PtGeS (space group P213, #198) by PBEsol0 → cell volume per atom 16.5 Å^3/atom
LuOH (space group R-3m, #166) by hybrid DFT (HSE06) → calculated minimum direct band gap 4.922 eV, hole effective mass (harmonic mean over directions) 0.811 mₑ, Hill shear modulus 63.82 GPa, polycrystalline Young's modulus (Hill) 163.3 GPa, second-order elastic constant C11 227.8 GPa, second-order elastic constant C12 100.1 GPa
NiPdZn2As2 (space group P-4m2), +1.5% uniaxial strain along [100] by DFT (r2SCAN) → cell volume per atom 16.1 Å^3/atom
BaTiN2 (space group P4/nmm, #129) by DFT (r2SCAN) → lowest zone-center optical phonon frequency (negative if imaginary) 80.89 cm-1
Al3Zn5P4 (space group Cm, #8) by DFT-PBEsol → bulk modulus B 80 GPa
MoGeAs (space group P4/nmm) by DFT-PBEsol → product of resistivity and electron mean free path along the c direction 15.99 10⁻¹⁶ Ω m²
rock-salt SnTe (space group Fm-3m), -1.5% uniaxial strain along [001] by PET-MAD-S 1.6 (machine-learned potential) → lowest zone-center optical phonon frequency (negative if imaginary) 12.22 cm-1
RbAgSe (space group P63/mmc, #194), on the lattice of KAgSe by r2SCAN0 → calculated minimum direct band gap 2.164 eV
Ta2CrIr (space group P4/mmm), -3.6% biaxial strain in the (001) plane, other dimensions held by DFT (r2SCAN) (remark: without LO-TO splitting) → highest phonon wavenumber at q = 0 (without LO–TO splitting) 310 cm-1
TaPtTl (space group F-43m, #216) by MS2 → cell volume per atom 20.1 Å^3/atom
CsO4I (space group F-43m, #216) by DFT (r2SCAN) (remark: without LO-TO splitting) → highest phonon wavenumber at q = 0 (without LO–TO splitting) 854 cm-1
NaLiHg2I6 (space group Cm, #8) by DFT (r2SCAN) → hole effective mass (harmonic mean over directions) 0.629 mₑ, highest Gamma-point phonon wavenumber of the calculated cell 195.2 cm-1, ΔH_mix relative to NaHgI3 (C2/m) and LiHgI3 (C2/m) 2.250 meV/atom
CuAu-ordered CuInS2 (space group P-4m2, #115), -1.5% biaxial strain in the (110) plane by BEEF-vdW → lowest zone-center optical phonon frequency (negative if imaginary) 63.67 cm-1
Ga4CN2O (space group I-42m, #121) by DFT (r2SCAN) → cell volume per atom 11.8 Å^3/atom
NiAs-type AlAs, -2.4% biaxial strain in the (0001) plane by DFT (r2SCAN) → cell volume per atom 17.5 Å^3/atom [experiment: unstrained AlAs (F-43m): volume 22.67 Å³/atom (diffraction)]
Cr2InB (space group P63/mmc, #194) by PBEsol+SOC → net magnetization 0.22 μ_B/atom
InGaAl3P5 (space group Imm2, #44), -0.5% biaxial strain in the (001) plane by GFN1-xTB (tight binding) → strain-induced change in total energy 0.337 meV/atom, average of the two in-plane principal stresses (tension taken as positive) -0.482 GPa
In4AlPAs4 (space group R3m), -2% uniaxial strain along [11-20] by PBEsol0 → calculated minimum direct band gap 1.509 eV, strain-induced change in total energy 3.093 meV/atom, uniaxial stress σ (positive in tension) -1.924 GPa
Pb3SnO6 (space group R-3, #148), at 3 GPa by hybrid DFT (HSE06) → calculated minimum direct band gap 2.816 eV
GdSnN (space group P4/nmm, #129) by WC → calculated bandgap 0.00 eV
Rb2LiIrI5Br (space group Cm) by vdW-DF2 (remark: doubtful) → hole effective mass (harmonic mean over directions) 2.135 mₑ
TaPt (space group P4/nmm, #129) by PET-OMat-S (machine-learned potential) → formation energy from the elements -0.62 eV/atom
In3AlP2As2 (space group P3m1, #156) by GFN1-xTB (tight binding) → cell volume per atom 25.4 Å^3/atom
Ge4Sn2S4TeSe (space group Cm, #8), -0.5% biaxial strain in the (001) plane by OFR2 (remark: doubtful: the gap is so narrow that the bands may be crossed or inverted) → calculated bandgap 0.10 eV